Simulation summary

α-Sc, (20-21) surface | DFT-r2SCAN | WF 3.46 eV [expt.: Sc (P63/mmc): work function 3.5 eV]
Pa1 Pt5 [P-3m1], (0001) surface | DFT-r2SCAN | WF 5.40 eV
Au2 Hf1 [Immm], (110) surface | DFT-r2SCAN | WF 4.50 eV
Al1 Nb4 Sb2 [I4/mcm], (110) surface | DFT-r2SCAN | WF 4.91 eV